Calculated properties

crystal	symmetry	case	theory	remark	result	expt.
monoclinic WMo₃	C2/m, monoclinic	-0.5% (010) biaxial strain	EAM (force field)	-	strain energy 1.221 meV/atom; avg. in-plane stress (+ = tension) -2.504 GPa	-
hcp copper	P6₃/mmc, hexagonal	-	GGA-PBE	doubtful	ρ 8.787 g/cm³	Cu (Fm-3m): density = 8.92 g/cm³ (annealed)
In2GeSiO7	Cm	+1.6% biaxial strain in the (100) plane	DFT-LDA	-	theoretical electronic band gap 2.3 eV	-
bcc nickel	-	-	DFT-LDA	-	magnetization M 0.5 μB/atom	Ni (bcc, Im-3m): saturation moment per atom = 0.52 μB (film under 3.5 nm thick on GaAs(001))
SnO	Pmn21	-	rev-vdW-DF2	-	mean atomic volume 19 Å^3/atom	SnO (P4/nmm): volume = 17.46 Å³/atom (diffraction)
AuCu3Sn4	C2/m	-	MS2	-	average DOS within approximately ±0.2 eV of the Fermi level 0.310 states/eV per atom	-
Na3Ag2Cl5	C2/m	-0.75% uniaxial strain along [001]	GGA-PBE	-	maximum distance from Ag to its first-shell neighbors 2.816 Å; ⟨ε_⊥⟩ 0.265 %	-
hexagonal Lu₂InGaSe₆	P6̄m2, hexagonal	external pressure of 1.5 GPa	WC	-	theoretical electronic band gap 0.0 eV	-